DFT results

| Crystal | Symmetry | Case | experiment | Functional | Remark | Result |
|---|---|---|---|---|---|---|
| argutite (germanium dioxide) | - | P at the Ge position, 1 in 16 | undoped GeO2 (rutile, P42/mnm): band gap = 4.68 eV | HSE06 | - | calculated maximum gap around the Fermi energy 3.325 eV; calculated energy gap between occupied and unoccupied states 0.000 eV |
| monoclinic strontium dialuminate (SrAl₄O₇) | C2/c, monoclinic | K at the Sr position, 1 in 4 | SrAl4O7 (C2/c): optical gap = 5.11 eV (powder, doped with 15% Dy3+, combustion synthesis, UV absorption) | HSE06 | - | calculated maximum gap around the Fermi energy 4.341 eV; calculated energy gap between occupied and unoccupied states 1.409 eV; total magnetization of the cell 1 μ_B; highest spin moment of any atom 0.503 μ_B |
| K2InBiCl6 | R3 | Ba substituting for K (site 2 of 2), 1 in 8 | - | DD-r2SCANH | - | calculated maximum gap around the Fermi energy 1.920 eV; total magnetization of the cell 1 μ_B; highest spin moment of any atom 0.422 μ_B |
| triclinic Sc₁₃Cu₁₁B₂O₂₆ | P1, triclinic | far pair | - | PBEsol | - | calculated maximum gap around the Fermi energy 0.933 eV; calculated energy gap between occupied and unoccupied states 0.585 eV |
| Al7P5As2 | R3m | - | - | HISS | - | calculated maximum gap around the Fermi energy 2.210 eV; calculated energy gap between occupied and unoccupied states 2.210 eV |
| monoclinic Ga₃P₂As | C2/m, monoclinic | - | - | PBEsol | - | calculated maximum gap around the Fermi energy 0.457 eV; calculated energy gap between occupied and unoccupied states 0.457 eV |
| Na3InCl6 | R-3 | Te substituting for Cl, 1 in 18 | - | HSE06 | - | calculated maximum gap around the Fermi energy 1.836 eV; calculated energy gap between occupied and unoccupied states 1.540 eV; total magnetization of the cell 1 μ_B; highest spin moment of any atom 0.614 μ_B |
| trigonal ordered Cs₀.₅Na₂.₅Bi | P3m1, trigonal | neutral Na-on-Bi antisite (11-fold site), 32-atom cell | - | HSE06 | doubtful | calculated maximum gap around the Fermi energy 0.234 eV |
| monoclinic Zn₇S₅Te₂ | Cm, monoclinic | neutral Zn-site vacancy (site 3 of 7), 28-atom cell | - | LDA | doubtful: the moment doesn't fit the electron count, so bands are partly filled on this k-mesh | calculated maximum gap around the Fermi energy 0.969 eV; calculated energy gap between occupied and unoccupied states 0.000 eV |
| α-PbO2-type SnO2 | Pbcn | Ca substituting for Sn, 1 in 8 | SnO2 (Pbcn): band gap = 3.74 eV (film, optical transmission) | HSE06 | - | calculated maximum gap around the Fermi energy 1.646 eV; calculated energy gap between occupied and unoccupied states 1.176 eV; total magnetization of the cell 2 μ_B; highest spin moment of any atom 0.702 μ_B |
| triclinic Pb₂Sn₈Se₅Te₅ | P1, triclinic | - | - | HSE06 | - | calculated maximum gap around the Fermi energy 0.310 eV; calculated energy gap between occupied and unoccupied states 0.310 eV |
| ScAl2CNO | R-3m | La substituting for Sc (next to 6 C), 1 in 6 | - | PBE0 | - | calculated maximum gap around the Fermi energy 1.474 eV; calculated energy gap between occupied and unoccupied states 1.474 eV |
| orthorhombic ordered WS₀.₅Se₁.₅ | Pmm2, orthorhombic | - | - | HSE06+D3(BJ) | - | calculated maximum gap around the Fermi energy 1.343 eV; calculated energy gap between occupied and unoccupied states 1.343 eV |
| Cd5ZnS4Se2 | P3m1 | - | - | HSE06 | - | calculated maximum gap around the Fermi energy 1.670 eV; calculated energy gap between occupied and unoccupied states 1.670 eV |
| monoclinic Sb₂S₂Se | C2/m, monoclinic | neutral S-site vacancy (2-fold site), 30-atom cell | Sb2S2Se (alloy, Pnma): band gap = 1.42 eV (film, optical transmission) | HSE06+D3(BJ) | - | calculated maximum gap around the Fermi energy 0.649 eV; calculated energy gap between occupied and unoccupied states 0.440 eV |
| monoclinic CdZnIn₄O₈ | C2/m, monoclinic | - | - | HSE06 | - | calculated maximum gap around the Fermi energy 1.747 eV; calculated energy gap between occupied and unoccupied states 1.747 eV |